We ran r2SCAN on Dy2S3 (dysprosium(III) sulfide) (Pnma) (remark: 4f levels left out) and found that its calculated energy gap is 1.03 eV. When it is measured, the band gap is 1.77 eV (orthorhombic).

When Pd3P2S8 (palladium thiophosphate) (P-3m1) (at the r2SCAN+rVV10 geometry) is calculated with DD-r2SCANH with spin-orbit coupling, the calculated energy gap is 2.73 eV. As measured, Pd3P2S8 (P-3m1) has an optical gap of 2.0 eV (roughly, at 300 K, from a Tauc plot of transmittance, on an exfoliated single crystal).

When ErBiW2O9 (Pnma) (on the r2SCAN structure) is calculated with B3LYP (remark: 4f levels left out), the calculated energy gap is 4.56 eV.

We ran r2SCANh on Cs2SnP2Se6 (P2_1/c) (at the r2SCAN+rVV10 geometry) and found that its calculated energy gap is 2.77 eV. In experiments on it, the band gap is 2.06 eV (monoclinic).